DFT results

At the DFT-PBEsol level, AgCuHfSe3 (Cmcm) shows a density of 8.245 g cm⁻³, an average distance from each atom to its closest neighbor of 2.537 angstrom, a unit-cell parameter a of 3.738 angstrom, a unit-cell edge length b of 12.73 angstrom, a lattice constant c of 9.936 angstrom and an average distance from the Ag site to its 12 nearest neighbors of 3.145 angstrom. According to r2SCAN+D3(BJ), AgAlSe2O8 (C2/m) has a one-third of the trace of the high-frequency dielectric tensor of 3.102 and a static refractive index n(0) averaged over directions of 1.761. At the DFT (LDA) level, Sc3Zn2Ga (P4/mmm) (remark: doubtful: it includes the strain energy of another functional's geometry) shows a formation energy from the elements of -0.48 eV/atom. At the mBEEF level, Cd2Sn2ZnSe5 (R3m) shows a harmonic mean of the directional hole effective masses of 0.951 mₑ. When Ga2Se3 (Cc) is measured, the band gap is 1.98 eV (β, 300 K, electrical). At the HSE12 level, β-Ga2Se3 (Cc) shows a calculated minimum direct energy gap of 2.269 eV. At the DFT (r2SCAN) level, silver lanthanum molybdate (I-4) ((001) biaxial strain, ε_∥ = +3%, ε_⊥ = 0) shows an E_strain of 13.71 meV per atom and a mean in-plane stress σ_∥ (positive = tensile) of 4.782 GPa. According to rVV10, BN (Fmm2) has a lowest Γ-point phonon frequency excluding acoustic modes (imaginary reported as negative) of 750.0 cm-1. According to DFT (r2SCAN), LaCu2Si3 (P6/mmm) (remark: without LO-TO splitting) has a highest phonon wavenumber at q = 0 (without LO–TO splitting) of 341 cm-1. According to r2SCAN+D4, Cs2ThI2Br4 (C2/m) (remark: doubtful) has a harmonic mean of the directional hole effective masses of 1.954 mₑ. According to PET-OMAD-S (machine-learned potential), Cu2TlAlS4 (I-42m) has a lowest Γ-point phonon frequency excluding acoustic modes (imaginary reported as negative) of 62.62 cm-1, a directionally averaged lattice thermal conductivity κ_L at 300 K of 4.918 W/(m K), a κ_lat ⊥ c at 300 K of 5.489 W/(m K), a κ_L along the c axis at 300 K of 3.774 W/(m K) and an orientation-averaged phonon thermal conductivity at 300 K for isotopically pure material of 4.940 W/(m K). Measurements on unstrained CuInSe2 (I-42d) find a highest zone-centre phonon of 212 cm⁻¹ (unpolarised far-infrared reflectivity). According to DFT (r2SCAN), copper indium diselenide (P-4m2) (ε_biax = +3% in the (001) plane) (remark: without LO-TO splitting) has a highest phonon wavenumber at q = 0 (without LO–TO splitting) of 196 cm-1. According to DFT (r2SCAN), ZnGaAsO (Pca21) has a lowest Γ-point phonon frequency excluding acoustic modes (imaginary reported as negative) of 71.30 cm-1. According to PBEsol+D3(BJ)+SOC, Cs2Li4PSb (Pmm2) (remark: without LO-TO splitting) has a highest phonon wavenumber at q = 0 (without LO–TO splitting) of 474 cm-1. According to r2SCAN+D3(BJ)-ATM, strontium orthogermanate (P21/m) (at a pressure of 4 GPa) has a lowest Γ-point phonon frequency excluding acoustic modes (imaginary reported as negative) of 27.38 cm-1, a one-third of the trace of the high-frequency dielectric tensor of 3.174 and a static refractive index n(0) averaged over directions of 1.782. At the r2SCAN+SOC level, HfAu (Pmma) shows a formation energy from the elements of -0.49 eV/atom. At the DFT-PBEsol level, Ti3Mo2Si2C7 (R3m) shows a formation energy from the elements of 0.07 eV/atom. At the DFT (r2SCAN) level, Zr5Te (C2/m) shows a calculated band-gap energy of 0.00 eV. According to PET-OMAD-S (machine-learned potential), Li2LuAlO4 (I-42m) (remark: doubtful: it relaxed to a cell whose proportions differ from the given one's by over 8%) has a lowest Γ-point phonon frequency excluding acoustic modes (imaginary reported as negative) of 160.6 cm-1. At the DFT-PBEsol level, Ba2LuPO6 (Fm-3m) (remark: without LO-TO splitting) shows a highest phonon wavenumber at q = 0 (without LO–TO splitting) of 751 cm-1. At the SevenNet-l3i5 (machine-learned potential) level, Ti2CuAg3 (P-6m2) ((11-20) biaxial strain, ε_∥ = +1.5%, ε_⊥ = 0) (remark: without LO-TO splitting) shows a highest phonon wavenumber at q = 0 (without LO–TO splitting) of 194 cm-1. At the AM05 level, LaAlBr6 (Fm-3m) shows an electron effective mass of 0.41 mₑ. According to MACE-MPA-0 (machine-learned potential), AuGa2AlSb4 (C2/m) has a polycrystalline shear modulus in the Voigt-Reuss-Hill approximation of 10.92 GPa, a Young's modulus (Voigt–Reuss–Hill average) of 30.27 GPa, a Voigt-Reuss-Hill Poisson ratio ν_VRH of 0.386, a longitudinal sound speed in the polycrystalline material of 2.868 km/s, a transverse wave speed c_T in a polycrystalline solid of 1.235 km/s and a Debye temperature (elastic) of 142.7 K. At the LAK level, Ag2HgSnS3Se (Cm) shows a formation energy from the elements of -0.34 eV/atom. At the DFT (LDA) level, Ba2ZrTiN4 (P4mm) shows a formation energy from the elements of -1.60 eV/atom.